Calculated properties

Experimentally, InAs (F-43m) has a surface energy of 0.43 J/m² (single crystal, (110) face, indentation). At the MACE-MPA-0 (machine-learned potential) level, indium arsenide(001) surface [Pa-3] (11.3 Å film) shows a surface energy of 0.39 J/m2.
Experimentally, the (111) surface of SrF2 (Fm-3m) has a surface energy of 0.42 J/m² (single crystal, (111) face, cleavage). At the PW91 level, the (111) surface of strontiofluorite (strontium fluoride) (16.6 Å film) shows a surface energy of 0.47 J/m2.
In the lab, bulk Zr0.5Ti0.5O2 (alloy, Pbcn) shows a band gap of 3.65 eV (diffuse reflectance at room temperature). According to PBE+U, ordered Zr<sub>0.5</sub>Ti<sub>0.5</sub>O<sub>2</sub>(100) surface [Pmn2<sub>1</sub>] (7.9 Å film) has a computed band gap of 3.94 eV.
At the LDA level, Sb substituting for Sn (site 3 of 3) in HfSn3S8 [Cm] (1 in 6) (remark: doubtful: it includes the strain energy of another functional's geometry) shows a substitution energy of 0.88 eV.
At the LDA level, a neutral oxygen vacancy (VO) (next to 1 Ge) in Ba<sub>3</sub>GeO<sub>5</sub> [I4/mcm] (36-atom cell) shows a mean outward shift of the defect site's first shell of neighbours of -0.257 Å and a largest shift of a host atom of 0.264 Å.
At the PBE+SOC level, MgAg<sub>2</sub>(001) surface [Immm] (8.8 Å film) shows a work function of 3.89 eV.
According to r2SCAN, the (101) surface of BaCo2As2 [I4/mmm] (3.7 Å film) (remark: doubtful) has a work function of 4.05 eV.
According to revPBE, CaF2-type platinum dialuminide has a density of states within about 0.2 eV of the Fermi level of 0.403 states/eV per atom and a mean Fermi velocity of 9.832 10⁵ m/s.
At the PBE level, an atomically thin sheet of Bi<sub>2</sub>InSbTe<sub>6</sub> (remark: doubtful) shows an electron affinity of 4.87 eV.
According to PBEsol, gallium substituting for cadmium (GaCd) in ordered Mg<sub>0.25</sub>Cd<sub>0.25</sub>Zn<sub>0.5</sub>O [Amm2] (1 in 4) has a substitution energy of -1.84 eV.
According to r2SCAN+D3(BJ), antimony substituting for sulfur (SbS) (site 2 of 3) in TaWS<sub>3</sub>Se [P3m1] (1 in 12) (remark: doubtful) has a lattice constant c of 12.46 Å.
At the HSE06 level, bismuth substituting for tellurium (BiTe) in a sheet of Hf<sub>3</sub>S<sub>5</sub>Te (1 in 4) (remark: doubtful) shows a computed widest gap near the Fermi level of 0.453 eV.